DFT results

| compound | symmetry | system | functional | cell volume per atom [A^3/atom] | experiment |
|---|---|---|---|---|---|
| cubic silver | Fm-3m | +3% uniaxial strain along [110] | EAM (force field) | 17.3 | unstrained Ag (Fm-3m): volume 16.87 Å³/atom (diffraction) |
| orthorhombic CoNiCu2 | Imm2 | +3% uniaxial strain along [001] | EAM (force field) | 11.7 | - |
| orthorhombic ordered Mg0.5Cd0.5Se | Pmn2_1 | - | PBEsol | 27.2 | - |
| monoclinic IrNi3Si4 | Cc | +1.6% uniaxial strain along [001] | PET-OMat-S (machine-learned potential) | 12.9 | - |
| Sr2AlNbO6 | P4/mmm | - | PBE | 12.3 | - |
| tetragonal gold | I4/mmm | - | AM05 | 17.1 | Au (Fm-3m): volume 16.88 Å³/atom (293 K, diffraction) |
| BaTaSbO6 | F-43m | - | PBEsol | 13.9 | - |
| cubic zirconium carbide | - | - | LDA | 12.4 | volume 12.98 Å³/atom (298 K, diffraction) |
| trigonal WMoS2Se2 | P3m1 | - | GFN1-xTB (tight binding) | 18.1 | - |
| Ba3C | P63/mcm | - | PET-OMat-S (machine-learned potential) | 47.6 | - |
| hexagonal ordered W0.5Mo0.5Se2 | P-6m2 | -1.5% uniaxial strain along [0001] | PBE+D3(BJ) | 19.5 | - |
| HfTi4Cr2N7 | R3m | - | PBE | 9.7 | - |
| FePtNi4 | P3m1 | +0.5% biaxial strain in the (0001) plane | EAM (force field) | 11.7 | - |
| rhombohedral ScYO3 | R3c | - | PBE | 13.1 | - |
| tetragonal copper | I4/mmm | at 9 GPa | GFN1-xTB (tight binding) | 12.8 | Cu (Fm-3m) at ambient pressure: volume 11.81 Å³/atom (diffraction) |
| tetragonal CdFeO2 | P4/mmm | at 1.5 GPa | PBEsol | 11.3 | - |